2H-tungsten diselenide; PBE (remark: the highest polar mode's); TO phonon frequency at Γ 298 cm^-1
Co2MnSn (Fm-3m); r²SCAN+D3; net magnetization 1.3 μ_B/atom [measured: saturation moment per atom 1.225 μB (polycrystal, 4.2 K, magnetisation at 70 kOe)]
Ag₂Nb(S₂)(P₂S₆) (Pnma, #62); PBE+D3; cell length a 12.039 Å; lattice parameter b 26.486 Å; c 6.706 Å [measured: a = 12.219, b = 26.372, c = 6.752 Å (diffraction, on the paper's own axes)]
Sr(OH)2 (Pnma); r²SCAN0; calculated bandgap energy 7.0 eV
ZrI3 (Pmmn); optB88-vdW; heat of formation -1.0 eV per atom [measured: ZrI3 (phase not stated): formation enthalpy -397.48 kJ/mol (298 K)]
spinel cadmium indate (Fd3̄m, #227); revPBE; heat of formation -1.3 eV per atom
alpha-Zr (P63/mmc); HSE06; aggregate shear modulus 52.6 GPa; aggregate Young's modulus 134 GPa; polycrystalline Poisson's ratio ν 0.274; C11 171 GPa; C12 61.2 GPa; C13 61.5 GPa [measured: shear modulus 36.8 GPa, Young's modulus 90 GPa, Poisson's ratio 0.35 (α (hcp), 298 K), C11 143.5 GPa (single crystal, 300 K), C12 74 GPa (experimental value quoted from Landolt-Börnstein), C13 65.88 GPa (α (hcp), single crystal, 298 K, adiabatic)]
C15 LaPt2 (Fd-3m); PBE; net magnetization 0.0 μ_B/atom
tolbachite (copper(II) chloride); LAK; spin contribution to the Cu magnetic moment 0.62 μB [measured: ordered moment 0.5 μB (for Cu, at 2 K, by neutron diffraction, on a powder)]
cubic spinel zinc gallate; BEEF-vdW; B0 161 GPa [measured: bulk modulus 233 GPa (spinel)]
MoPt2-type VPt₂; rVV10; cell volume per atom 15 A^3/atom [measured: volume 14.39 Å³/atom (diffraction)]
barium tetratitanate (Pmmn, #59); HSEsol; high-frequency dielectric constant 4.77